First-principles data

Cu₂MgSnS₄ (copper magnesium tin sulfide) (space group P-3m1); PBE+rVV10L; calculated band gap: 0.00 eV; vs expt.: Cu2MgSnS4 (I-42m): band gap 1.6 eV
Al₄SbN₃ (space group Cm), at the lattice parameters of Al₄AsN₃; HSE03; calculated band gap: 0.00 eV
NiCo₂RuSi₈ (space group P2/m); PBE; calculated band gap: 0.00 eV
GaInS₂, atomically thin sheet, ε_xx = +1%, other strain components zero, x ∥ shortest lattice vector; PBEsol; calculated band gap: 1.70 eV
Sc2AlN3 (space group P-3m1); HSEsol; calculated band gap: 1.35 eV
Ta4Co6RuCu (space group Cm); r²SCAN; calculated band gap: 0.00 eV
AlLiSi (space group P4/nmm); PBEsol; calculated band gap: 0.00 eV
TiNbSr₂O₆ (space group P4/mmm), under 8 GPa; PBEsol; calculated band gap: 0.00 eV
Au₈S (space group F-43m); LAK; calculated band gap: 0.00 eV
Fe₃O₄ (iron(II,III) oxide) (space group Fd-3m), biaxially strained by +1.6% in the (110) plane; PBEsol (remark: not the ground state); calculated band gap: 0.00 eV
Ti5CN4 (space group C2/m), -3% biaxial strain in the (001) plane, other dimensions held; PBEsol; calculated band gap: 0.00 eV
Mg (space group Im-3m); AM05; calculated band gap: 0.00 eV; vs expt.: Mg (P63/mmc): band gap 0 eV (a metal, no gap)